Calculated properties

We ran GGA-PBEsol on NaBiS2 (sodium bismuth sulfide) in Cmmm, #65 and found that its mean atomic volume is 23 Å³/atom. We ran LDA on Ga3AlSe2S2 in P3m1 (+1.2% uniaxial strain along [1-100]) and found that its calculated band gap is 1.3 eV. When In2Ga7 in P-31m is calculated with GGA-PBEsol, the enthalpy of formation is 0.0 eV/atom. When InLu3Mg2 in Cmmm, #65 is calculated with MACE-MPA-0 (machine-learned potential) (remark: without LO-TO splitting), the highest-frequency Γ mode without LO–TO splitting is 205 cm⁻¹. When PdPtRhCr in P4mm, #99 (biaxially strained by -1.5% in the (100) plane) is calculated with HSE, the magnetic moment is 0.0 μB/atom. When AlW4GeC2 in P-6m2, #187 is calculated with SCAN (remark: doubtful: it includes the strain energy of another functional's geometry), the enthalpy of formation is 0.2 eV/atom. We ran r²SCAN on PbNa2Ge2Te4 in C2/m, #12 and found that its mean atomic volume is 30 Å³/atom. When NiMn6As2 in P-62m, #189 is calculated with SevenNet-l3i5 (machine-learned potential), the GH is 48.87 GPa, the VRH Young's modulus is 132.4 GPa, the elastic tensor component C11 is 245.4 GPa, the elastic tensor component C12 is 164.3 GPa, the elastic tensor component C13 is 106.8 GPa and the elastic tensor component C33 is 172.7 GPa. We ran HISS on 1T-silicon ditelluride in P-3m1, #164 (uniaxial strain ε = -1.2% along [1-100]) (remark: doubtful: the k-mesh, or the interpolation on it, may be too coarse) and found that its density of states within about 0.2 eV of the Fermi energy is 0.281 states/eV per atom and its average vF is 5.362 10⁵ m/s. We ran GGA-PBEsol on PtSc6Te2 in P-62m, #189 and found that its lowest Γ-point phonon frequency excluding acoustic modes (imaginary reported as negative) is 49.99 cm⁻¹. We ran GGA-PBEsol on Mo4Cr3Nb2 in P-3m1, #164 (remark: without LO-TO splitting) and found that its highest-frequency Γ mode without LO–TO splitting is 264 cm⁻¹. When Pt3Co in C2/m, #12 (magnetic configuration: parallel) is calculated with AM05, the density of states within about 0.4 eV of the Fermi energy is 1.195 states/eV per atom, the spin polarisation in the vicinity of the Fermi level is -26.60 % and the largest on-site spin moment is 1.945 μ_B. Experiment gives Pt3Co (Pm-3m) an ordered moment of 1.64 μB (for Co, polarized neutron diffraction).